Simulation summary

compound, space group, functional, result, measured
Fe3Rb4Cl12, "I4/mmm, No. 139", PBEsol+U, "strongest infrared line 70 cm⁻¹; strength of the strongest infrared line 870 km/mol per formula unit; strength per volume of all the infrared lines 8.26 km/mol per Å³; share of the strongest infrared line in the strength of all 22 %; highest vibration at Γ, without the longitudinal shift 349 cm⁻¹", -
Cu2PbO2, "C2/c, No. 15", r2SCAN+rVV10, volume 14.6 Å³/atom, volume 15.08 Å³/atom (diffraction)
SrSO4·H2O, "C2/c, No. 15", r2SCAN, electronic permittivity by r2SCAN 2.22, -
V2MgO4, "P2_1/c, No. 14", PBE+U, volume 10.7 Å³/atom, V2MgO4 (Fd-3m): volume 10.66 Å³/atom (diffraction)
PtEuN, "P4_2/mmc, No. 131", r2SCAN+U, energy of the trivalent state above the divalent one 0.69 eV per ion; shrinkage in volume from the divalent to the trivalent state 7.5 %, -
LiMn2AsN, P4/mmm, r2SCAN, density 5.37 g/cm³; cohesive energy 3.75 eV/atom; states at Fermi level 0.26 per eV per atom, -
GaTl3F6, "P2_1/c, No. 14", r2SCAN+rVV10, net moment 0.00 μB/atom, -
Sr2InNbO6, P21/c, HSE06, calculated least direct gap 5.44 eV, -
AcTaO4, I41/a, HSE06, calculated band gap 6.57 eV, -
Mn2NaO4, "P-1, No. 2", r2SCAN+U, volume 11.7 Å³/atom, -
TaFrCl6, "P6_3mc, No. 186", HSEsol, energy of formation -1.71 eV/atom, -
NiS2, Pbca, PBE, energy of formation -0.27 eV/atom, NiS2 (Pa-3): formation enthalpy -34 kcal/mol (298 K)
IrK2F6, "P-3m1, No. 164", r2SCAN, energy of formation -2.43 eV/atom, -
NbMnBr6, "P-31m, No. 162", r2SCAN+U+rVV10, energy of formation -1.08 eV/atom, -
CdBaLi2As2, "P3m1, No. 156", HSE06, calculated band gap 0.96 eV, -
Fe2Mn3F12, "R-3, No. 148", r2SCAN+U, volume 12.8 Å³/atom, -